{"formula": "rock-salt RbCl", "sg": "Fm-3m", "xc": "PBE+D3(BJ)", "static dielectric constant": 5.1, "measured": "static permittivity = 5 (at 2 MHz)"}
{"formula": "2H-WSe2", "xc": "PBE+D3(BJ)", "static dielectric constant": 13.3, "measured": "static permittivity = 16 (in the basal plane)"}
{"formula": "Cu2InScO4", "sg": "P-3m1", "xc": "DFT (PBE)", "remark": "doubtful", "static dielectric constant": 11.9}
{"formula": "macedonite (PbTiO3)", "case": "(001) in-plane biaxial strain of -3.6%", "xc": "DFT (PBEsol)", "static dielectric constant": 32.6, "measured": "unstrained PbTiO3 (tetragonal perovskite, P4mm): static permittivity = 200 (298 K)"}
{"formula": "CeO2", "sg": "P42/mnm", "xc": "DFT (r2SCAN)", "static dielectric constant": 26.5, "measured": "CeO2 (Fm-3m): static permittivity = 21.2 (293 K, at 0.5 to 1.5 MHz)"}
{"formula": "3C-GeC", "xc": "DFT (PBE)", "static dielectric constant": 11.2}
{"formula": "Y2ScInN4", "sg": "P2/m", "case": "(001) plane strained biaxially by -2.4%, remaining dimensions unchanged", "xc": "DFT (PBEsol)", "remark": "doubtful", "static dielectric constant": 48.8}
{"formula": "K2NiF4-type Ba2PbO4", "xc": "DFT (PBEsol)", "static dielectric constant": 30.3}
{"formula": "ZrCoP", "sg": "F-43m", "xc": "DFT (PBE)", "static dielectric constant": 26.9}
{"formula": "alpha-Li3N", "xc": "DFT (PBE)", "remark": "doubtful", "static dielectric constant": 11.0, "measured": "static permittivity = 6 (along c, infrared reflectivity)"}
{"formula": "ZrTiCo2Sb2", "sg": "P-4m2", "xc": "DFT (PBEsol)", "remark": "doubtful", "static dielectric constant": 29.7}
{"formula": "MgSeO4", "sg": "Cmcm", "case": "in the unit cell of MgSO4", "xc": "DFT (PBEsol)", "static dielectric constant": 6.8}
{"formula": "TiPtSi", "sg": "F-43m", "case": "ε_[001] = -0.5%, uniaxial", "xc": "DFT (PBE)", "static dielectric constant": 23.4}
{"formula": "2H-CuAlO2", "case": "(0001) in-plane biaxial strain of +1.2%", "xc": "DFT (PBEsol)", "static dielectric constant": 9.5, "measured": "unstrained CuAlO2 (R-3m): static permittivity = 5.5 (single crystal, along c, polarized infrared reflectance)"}
{"formula": "ordered W0.5Mo0.5Se2", "sg": "P-6m2", "case": "(0001) in-plane biaxial strain of -1.2%", "xc": "PBE+D3(BJ)", "static dielectric constant": 14.0}
{"formula": "AlN", "sg": "Fm-3m", "xc": "DFT (PBEsol)", "static dielectric constant": 18.6, "measured": "AlN (P63mc): static permittivity = 8.8 (298 K)"}
{"formula": "AlB2N2P", "sg": "Cm", "case": "ε_[001] = -1%, uniaxial", "xc": "PBE+D3(BJ)", "static dielectric constant": 10.1}
{"formula": "SrHfO3", "sg": "Pm-3m", "case": "in the unit cell of SrTiO3", "xc": "DFT (PBE)", "static dielectric constant": 198.5, "measured": "unstrained SrHfO3 (orthorhombic perovskite, Pnma): static permittivity = 26.2 (300 K, parallel-plate capacitance)"}
{"formula": "CdMgSTe", "sg": "R3m", "case": "(10-10) plane strained biaxially by +3%, remaining dimensions unchanged", "xc": "DFT (PBE)", "remark": "doubtful", "static dielectric constant": 10.6}
{"formula": "rock-salt AgCl", "xc": "r2SCAN+D4", "static dielectric constant": 10.3, "measured": "static permittivity = 11.2 (293 K, at 10 kHz)"}
{"formula": "ZrSnO4", "sg": "Cmmm", "xc": "DFT (LDA)", "static dielectric constant": 18.2}
{"formula": "KI", "sg": "Fm-3m", "case": "ε_[110] = -1%, uniaxial", "xc": "DFT (PBEsol)", "static dielectric constant": 5.4, "measured": "unstrained KI (cubic, Fm-3m): static permittivity = 4.94 (at 2 MHz)"}
{"formula": "cubic BaCl2", "case": "ε_[001] = -1.5%, uniaxial", "xc": "DFT (PBE)", "static dielectric constant": 8.2, "measured": "unstrained BaCl2 (Pnma): static permittivity = 11.44 (291 K, at 63 MHz, powder value converted to compact solid, high-frequency powder measurement)"}
{"formula": "YPO4", "sg": "I41/amd", "case": "in the unit cell of ScPO4", "xc": "DFT (PBEsol)", "static dielectric constant": 7.8, "measured": "unstrained YPO4 (xenotime, I41/amd): static permittivity = 8.1 (natural mineral)"}